DFT results

crystal & space group & theory & remark & result & expt. \\
\hline
MnSe & P63mc & PBEsol+SOC & not the ground state & largest atomic spin magnetic moment 4.385 μ_B; magnitude of the largest atomic orbital magnetic moment 0.009 μ_B & - \\
CrSBr (chromium sulfur bromide) & C2/m, No. 12 & DFT (r2SCAN) & - & largest atomic spin magnetic moment 3.109 μ_B & CrSBr (orthorhombic FeOCl-type, Pmmn): ordered moment = 3.09 μB (for Cr, 1.8 K, neutron powder diffraction) \\